First-principles data

LiCd2InSe4 (I-42m) by GW (G0W0 from PBE) -> theoretical min. direct gap 2.121 eV
FePt2 (I41/amd, #141), ferromagnetic by HSE06 -> V/N 14.5 A^3/atom
TaMo6 (R-3m, #166) by PET-MAD-S 1.6 (machine-learned potential) -> Debye temperature from elastic constants 379.8 K
Hf3GeN (Cmcm, #63), biaxially strained by +1.6% in the (100) plane by PET-MAD-S 1.6 (machine-learned potential) -> V/N 16.4 A^3/atom
Rb2Cu2STe (Amm2), -1.5% uniaxial strain along [010] by DD-RSH-CAM -> theoretical min. direct gap 3.468 eV
Ga4AlSb5 (Cm) by PET-MAD-S 1.6 (machine-learned potential) -> V/N 29.0 A^3/atom
BaScIrO6 (P312, #149) by PBEsol+SOC -> density of states within about 0.2 eV of the Fermi energy 0.742 states/eV per atom, largest local magnetic moment (spin contribution) 0.394 Bohr magnetons, largest single-atom μ_orb (magnitude) 0.107 Bohr magnetons
gallium (R-3m, #166) by BEEF-vdW -> V/N 19.6 A^3/atom; vs lab value: Ga (Cmcm): volume = 18.68 Å³/atom (257 K, diffraction)